Calculated properties

We ran HSE06 hybrid DFT on wurtzite cadmium telluride (P6<sub>3</sub>mc, hexagonal) (+4.5% [11-20]/[1-100] shear strain) (remark: without LO-TO splitting) and found that its highest optical phonon frequency at Γ is 142 1/cm. Experiment gives unstrained CdTe (F-43m) a highest zone-centre phonon of 141 cm⁻¹ (Raman scattering). When cupric oxide (P4<sub>2</sub>/mmc, tetragonal) is calculated with r2SCAN meta-GGA (remark: without LO-TO splitting), the highest optical phonon frequency at Γ is 537 1/cm. In the lab, CuO (monoclinic tenorite, C2/c) shows a highest zone-centre phonon of 633.5 cm⁻¹ (powder, in situ Raman). When Ni<sub>2</sub>Si<sub>3</sub> (P6<sub>3</sub>/mmc, hexagonal) is calculated with r2SCAN meta-GGA (remark: without LO-TO splitting), the highest optical phonon frequency at Γ is 384 1/cm. When Nb3Ru (Fm-3m) is calculated with HSE06 hybrid DFT (remark: without LO-TO splitting), the highest optical phonon frequency at Γ is 238 1/cm. We ran DFT (PBEsol) on InGa<sub>2</sub>AlSb<sub>4</sub> (P-42m, tetragonal) (+2% biaxial strain parallel to (001)) (remark: without LO-TO splitting) and found that its highest optical phonon frequency at Γ is 296 1/cm. When Pb6CdSe7 (I4/mmm) is calculated with DFT (PBEsol) (remark: without LO-TO splitting), the highest optical phonon frequency at Γ is 174 1/cm. When BaMg2P2 (I4/mmm) is calculated with PET-OMAD-S (machine-learned potential) (remark: without LO-TO splitting), the highest optical phonon frequency at Γ is 343 1/cm. When cadmium selenide (Fm-3m, cubic) (+2% biaxial strain parallel to (001), zero out-of-plane strain) is calculated with HSE06 hybrid DFT (remark: without LO-TO splitting), the highest optical phonon frequency at Γ is 85 1/cm. Experimentally, unstrained CdSe (wurtzite, P63mc) has a zone-centre TO phonon of 172 cm⁻¹ (single crystal, E1). We ran r2SCAN meta-GGA on 8H-zinc sulphide (P6<sub>3</sub>mc, hexagonal) (remark: without LO-TO splitting) and found that its highest optical phonon frequency at Γ is 342 1/cm. In experiments on ZnS (F-43m), the highest zone-centre phonon is 276.9 cm⁻¹ (inelastic neutron scattering at room temperature). When Y<sub>2</sub>CuZnP<sub>2</sub>O<sub>2</sub> (P-4m2, tetragonal) is calculated with MACE-MPA-0 (machine-learned potential) (remark: without LO-TO splitting), the highest optical phonon frequency at Γ is 494 1/cm. We ran r2SCAN meta-GGA on sodium selenate (I-42m, tetragonal) (remark: without LO-TO splitting) and found that its highest optical phonon frequency at Γ is 870 1/cm. We ran PET-OMat-S (machine-learned potential) on SrAgCuGe<sub>2</sub> (I-4m2, tetragonal) (remark: without LO-TO splitting) and found that its highest optical phonon frequency at Γ is 213 1/cm. We ran r2SCAN meta-GGA on L12 niobium trialuminide (remark: without LO-TO splitting) and found that its highest optical phonon frequency at Γ is 354 1/cm. We ran MACE-MPA-0 (machine-learned potential) on Ru<sub>3</sub>Cu<sub>2</sub>Al<sub>5</sub> (P4/mmm, tetragonal) (remark: without LO-TO splitting) and found that its highest optical phonon frequency at Γ is 330 1/cm. When YbPd<sub>2</sub>Si<sub>2</sub> (I4/mmm, tetragonal) is calculated with MACE-MPA-0 (machine-learned potential) (remark: without LO-TO splitting), the highest optical phonon frequency at Γ is 365 1/cm. We ran r2SCAN meta-GGA on ScSbSe (I4/mmm) (remark: without LO-TO splitting) and found that its highest optical phonon frequency at Γ is 217 1/cm.